First-principles data

CdH₂O₂, sheet by PBEsol+D3(BJ) -> min. optical phonon freq. at Γ (imag. as negative) 223.9 cm⁻¹
ZrSi₂N₄ in Pm, under uniaxial strain of -1.2% in the [010] direction by r2SCAN (remark: doubtful) -> mh* (harmonic average over directions) 1.476 m_e
PtSnTe₄ in P3̄m1 by PBE+D3(BJ) -> crystallographic density Dx 8.428 g cm⁻³, average nearest-neighbor distance 2.856 Å, unit-cell edge length a 4.117 Å, c lattice constant 11.06 Å, average distance from the Te site to its 3 nearest neighbors 2.856 Å
NbMo2 in P-3m1 by PBEsol -> electronic DOS in a window of about ±0.2 eV centered on the Fermi energy 0.875 states/eV per atom, average vF 5.899 10⁵ m/s
TiAs in F4̄3m by r2SCAN -> volume per atom 23.6 A^3/atom
AlMo₄Mg in C2/m, biaxially strained by +1.2% in the (001) plane by r2SCAN -> unit-cell edge length a 9.803 Å, cell parameter along the b axis 3.296 Å, c lattice constant 6.474 Å, crystallographic density Dx 7.363 g cm⁻³, average nearest-neighbor distance 2.681 Å, minimum distance from Mg to its nearest neighbors 2.864 Å
Ga₃InN₄ in P3m1, under uniaxial strain of -3% in the [0001] direction, other dimensions fixed by PET-OMat-S (machine-learned potential) -> strain energy per atom 11.68 meV atom⁻¹, uniaxial stress σ (positive in tension) -9.886 GPa
In2O in Pn-3m by revPBE -> electronic DOS in a window of about ±0.2 eV centered on the Fermi energy 0.617 states/eV per atom
α-GaLiO₂, under uniaxial strain of -1.5% in the [0001] direction, other dimensions fixed by GW (G0W0@PBE) -> calculated min. direct gap 6.342 eV [experiment: unstrained GaLiO2 (Pna21): band gap = 5.6 eV (powder, optical band gap)]
WSbBi in Pmn21 by PBE -> electronic DOS in a window of about ±0.2 eV centered on the Fermi energy 0.534 states/eV per atom
GaIn₅Te₂Se₄ in P3m1, biaxially strained by +3.6% in the (0001) plane by PET-OMAD-S+D3(BJ) (machine-learned potential) -> volume per atom 29.4 A^3/atom
Sc in Im3̄m by PBEsol -> volume per atom 23.9 A^3/atom [experiment: Sc (P63/mmc): volume = 25.00 Å³/atom (diffraction)]
Mn6InSn in P-6m2 by PET-OMat-S (machine-learned potential) (remark: not the ground state) -> arithmetic mean of the Voigt and Reuss shear moduli 54.26 GPa, Young's modulus (Voigt–Reuss–Hill average) 139.3 GPa, c11 163.5 GPa, c12 72.54 GPa, c13 63.09 GPa, c33 258.7 GPa
In2ScLaO6 in P-6m2 by PBEsol -> formation energy -2.30 eV/atom
Ti₂BiLiO₆ in R3 by GLLB-SC -> CBM effective mass 1.89 m_e
SnSi₉C₂ in Cm, under uniaxial strain of -3% in the [010] direction, other dimensions fixed by PBEsol (remark: doubtful) -> strain energy per atom 8.543 meV atom⁻¹